According to r2SCAN, cubic Cr<sub>4</sub>ZnCuSe<sub>8</sub> (No. 216) has a bulk modulus of 79 GPa.
According to r²SCAN+rVV10, cubic Sc<sub>3</sub>AsSe<sub>3</sub> (No. 214) (treated as non-magnetic) has an energy of formation of -1.9 eV/atom.
At the r2SCAN level, the triclinic Bi<sub>3</sub>SbO<sub>7</sub> (110) surface (No. 2) shows an ionization energy of 5.0 eV.
According to r2SCAN, Ba2Ca(BO3)2 (C2/m) has a volume of 14 Å³/atom. In experiments on it, the volume is 13.76 Å³/atom (diffraction).
According to AFQMC on cohesion (with the RPA's size correction), trigonal Ag<sub>2</sub>CaTe<sub>2</sub> (No. 164) has a cohesive energy by AFQMC of 3.212 eV per atom and a share of the cohesive energy that comes from correlation of 42 %.
According to r2SCAN, hexagonal Ba<sub>3</sub>Ti<sub>3</sub>O<sub>12</sub>B<sub>2</sub> (No. 189) has a net moment of 0.0 μB/atom.
At the r²SCAN+rVV10 level, trigonal InBi<sub>4</sub>Te<sub>7</sub> (No. 164) shows a density of 7.47 g/cm³, an energy above competing phases of 21 meV/atom, a cohesive energy of 2.78 eV/atom and a states at Fermi level of 0.334 per eV per atom.
At the r2SCAN level, orthorhombic Sc<sub>3</sub>As<sub>2</sub>S (No. 71) shows a density of 4.47 g/cm³, an energy above competing phases of -6 meV/atom and a states at Fermi level of 0.28 per eV per atom.